Simulation summary

## Y3In4Al2 in C2/m
HSE06 results
remark: doubtful
density of electronic states g(E) within roughly 0.2 eV on either side of the Fermi level: 0.290 states/eV per atom

## Ge2TeSe6 in C2/m
rev-vdW-DF2 results
density of electronic states g(E) within roughly 0.2 eV on either side of the Fermi level: 0.225 states/eV per atom

## BaPt3Cu2 in P6/mmm, -2.4% uniaxial strain parallel to [0001]
r2SCAN+SOC results
density of electronic states g(E) within roughly 0.2 eV on either side of the Fermi level: 0.532 states/eV per atom
E_strain: 5.993 meV atom⁻¹
uniaxial stress (tension positive): -4.119 GPa

## Ta2N in P-31m, -2.4% uniaxial strain along [1-100]
rev-vdW-DF2 results
density of electronic states g(E) within roughly 0.2 eV on either side of the Fermi level: 0.356 states/eV per atom

## Tl2PBi in I-42d, [001], [110] shear strain component = +4.5%
HSE06 results
density of electronic states g(E) within roughly 0.2 eV on either side of the Fermi level: 0.052 states/eV per atom

## HfSi in Cmmm
PBEsol results
density of electronic states g(E) within roughly 0.2 eV on either side of the Fermi level: 0.418 states/eV per atom
avg. Fermi velocity vF: 5.237 10⁵ m/s

## C38-type MnAlGe, (001) in-plane biaxial strain of -2.25%
TM results
density of electronic states g(E) within roughly 0.2 eV on either side of the Fermi level: 0.360 states/eV per atom
spin polarization near EF: -2.50 %
largest single-site spin moment (m_max): 1.985 Bohr magnetons
lab value: unstrained MnAlGe (P4/nmm): ordered moment = 1.4 μB (powder, for Mn, neutron diffraction)

## NiCu5Al4 in P3m1
r2SCAN+rVV10 results
density of electronic states g(E) within roughly 0.2 eV on either side of the Fermi level: 0.421 states/eV per atom
spin polarization near EF: -20.25 %
largest single-site spin moment (m_max): 0.581 Bohr magnetons

## ThSi2-type YSi2
optB88-vdW results
density of electronic states g(E) within roughly 0.2 eV on either side of the Fermi level: 0.364 states/eV per atom

## Mn2Mo in C2/m
PBEsol results
density of electronic states g(E) within roughly 0.2 eV on either side of the Fermi level: 1.447 states/eV per atom
spin polarization near EF: 56.83 %
G_VRH: 71.22 GPa
VRH-averaged elastic modulus E: 195.2 GPa
largest single-site spin moment (m_max): 1.637 Bohr magnetons
ν_VRH: 0.370

## Sc4Co2NiZn in R-3m, uniaxial ε_[1-100] = +4.5%, ε⊥ = 0
PBEsol results
density of electronic states g(E) within roughly 0.2 eV on either side of the Fermi level: 0.728 states/eV per atom
E_strain: 15.93 meV atom⁻¹
uniaxial stress (tension positive): 6.898 GPa

## Nb8Ru in I4/mmm, uniaxial ε_[100] = +1%, ε⊥ = 0
PBEsol results
density of electronic states g(E) within roughly 0.2 eV on either side of the Fermi level: 0.953 states/eV per atom
E_strain: 1.520 meV atom⁻¹
uniaxial stress (tension positive): 2.911 GPa

## LaAu2PdGa2 in P-3m1
r2SCAN results
density of electronic states g(E) within roughly 0.2 eV on either side of the Fermi level: 0.365 states/eV per atom

## W5V2 in I4/mmm
r2SCAN results
density of electronic states g(E) within roughly 0.2 eV on either side of the Fermi level: 0.507 states/eV per atom

## ScTa3 in Fm-3m
AM05 results
density of electronic states g(E) within roughly 0.2 eV on either side of the Fermi level: 1.555 states/eV per atom
avg. Fermi velocity vF: 4.038 10⁵ m/s

## Ta3C4 in Immm, on the lattice of Ta3B4
r2SCAN+rVV10 results
remark: doubtful: a control may not isolate what it is meant to, or may not be quite as described
density of electronic states g(E) within roughly 0.2 eV on either side of the Fermi level: 0.370 states/eV per atom

## Zr3TiO in Pm-3m
AM05 results
density of electronic states g(E) within roughly 0.2 eV on either side of the Fermi level: 0.871 states/eV per atom

## TiP in Fm-3m, on the lattice of ScP
rSCAN results
density of electronic states g(E) within roughly 0.2 eV on either side of the Fermi level: 0.901 states/eV per atom
avg. Fermi velocity vF: 4.168 10⁵ m/s

## V2CrTi in P4/mmm
r2SCAN results
density of electronic states g(E) within roughly 0.2 eV on either side of the Fermi level: 1.586 states/eV per atom
avg. Fermi velocity vF: 3.524 10⁵ m/s
G_VRH: 33.82 GPa
VRH-averaged elastic modulus E: 95.52 GPa
elastic constant C11: 241.3 GPa
elastic constant C12: 164.2 GPa

## L21 Co2MnGa
PBEsol results
density of electronic states g(E) within roughly 0.2 eV on either side of the Fermi level: 0.555 states/eV per atom
avg. Fermi velocity vF: 1.888 10⁵ m/s
spin polarization near EF: 75.32 %
largest single-site spin moment (m_max): 2.659 Bohr magnetons
E_MCA (positive: easy axis, negative: easy plane): 0.000 meV atom⁻¹
magnetocrystalline anisotropy energy density (positive for an easy axis): 0.000 MJ/m³
lab value: ordered moment = 3 μB (L21, for Mn)

## Ag2Cu5 in I4/mmm, Immm starting geometry
HSE06 results
density of electronic states g(E) within roughly 0.2 eV on either side of the Fermi level: 0.234 states/eV per atom
relative total energy (I4/mmm phase taken as zero): 0.00 meV atom⁻¹

## Ru2Ir3Co in Amm2, +2% uniaxial strain parallel to [100]
PBEsol results
density of electronic states g(E) within roughly 0.2 eV on either side of the Fermi level: 1.135 states/eV per atom
spin polarization near EF: 4.01 %
largest single-site spin moment (m_max): 0.915 Bohr magnetons
E_strain: 8.700 meV atom⁻¹
uniaxial stress (tension positive): 10.32 GPa

## SrCaPt4Sb4 in P4mm, (001) in-plane biaxial strain of +4.5%
OFR2 results
remark: doubtful
density of electronic states g(E) within roughly 0.2 eV on either side of the Fermi level: 0.521 states/eV per atom
E_strain: 21.16 meV atom⁻¹

## Ti4InGa in C2/m
PBEsol results
remark: doubtful: the average over energy may be far from the value at the Fermi level itself, and can even change the other way
density of electronic states g(E) within roughly 0.2 eV on either side of the Fermi level: 0.848 states/eV per atom